Simulation summary

Compound	Space group	System	Theory	Remark	Magnetic moment [μB/atom]	lab value
orthorhombic Co₂PtNi₄	#44	-	PBEsol	-	0.91	-
rhombohedral Ba₆Mn₂N₆O	#148	-	LDA	-	0.06	-
cubic VMnFeAl	#216	-	PBEsol+SOC	-	0.24	saturation moment per atom 0.21 μB (quaternary Heusler with Fe/Mn disorder, 3 K, isothermal magnetization)
tetragonal MnCo₂Mg₃	#123	on the lattice of MnCo2Tl3	LDA	-	1.17	-
monoclinic Co₄NiCu₅	#8	-	PBEsol	-	0.65	-
tetragonal Mn₃Ag₄In	#139	-	r²SCAN	not the ground state	1.54	-
tetragonal IrCo₈	#139	-	PBEsol	-	1.44	-
VClBr3	Pmn21	at 2 GPa	HSE06+D3(BJ)	-	0.20	-
TiVCr2N4	Pmmm	at 4 GPa	HSE06	doubtful	0.46	-
tetragonal FeIr₃Ga₂	#123	+2% biaxial strain in the (110) plane	PBEsol	-	0.66	-
orthorhombic CrAg₅	#65	-	rVV10	-	0.71	-
NbFeAs	P-62m	-	HSE06	not the ground state	0.88	-
NaFeO3	R-3	-	PBEsol	-	0.00	-
tetragonal Mn₆SiGeC₂	#121	+3% biaxial strain in the (001) plane	BEEF-vdW	-	1.25	-
monoclinic Mg₂Al₂MnS₆	#12	-	PBEsol	-	0.45	-
L12 Ni₃Al	-	+1.6% uniaxial strain along [111]	PBEsol	-	0.17	unstrained Ni3Al (Pm-3m): saturation moment per atom 0.0563 μB (magnetization measurement)
tetragonal CoNiCu	#107	-	LDA	-	0.71	-
monoclinic IrSeSO₈	#8	-	HLE16	-	0.09	-
orthorhombic Cu₂MnZrS₄	#42	-	PBEsol	-	0.00	-
rhombohedral Cs₂CuCo₃F₁₂	#166	-	r²SCAN	-	0.67	-
tetragonal Mo₂NiCo	#123	on the lattice of Mo2RhCo	BLYP	-	0.00	-
tetragonal MgMnZn₂N	#123	-	PBEsol	not the ground state	0.53	-
tetragonal MnCuZn₆	#123	+3% biaxial strain in the (001) plane, other dimensions held	OFR2	-	0.41	-
MnBeSe2	P-4m2	spins parallel	EV93	-	1.25	-
trigonal Ni₂CoCuIn₂	#156	on the lattice of Ni2AgCuIn2	r²SCAN	-	0.30	-
LaCoNb2O7Br	P4/mmm	-0.75% biaxial strain in the (001) plane	PBEsol	-	0.25	-
orthorhombic Ce₂Li₂O₂TeS	#74	-	r²SCAN	-	0.25	-
Co4Al3Ge	P4/mmm	at 10 GPa	r²SCAN	-	0.20	-
hexagonal Fe₃As	#194	-	HSE06	-	2.22	-
tetragonal Fe₃GaIn₂	#123	-	r²SCAN	doubtful: it relaxed to a cell whose proportions differ from the given one's by over 8%	1.22	-
cubic Fe	#225	spins parallel	PBEsol+SOC	-	0.00	Fe (bcc, Im-3m): saturation moment per atom 2.2 μB
orthorhombic PuSi₂	#65	-	LDA	-	0.00	-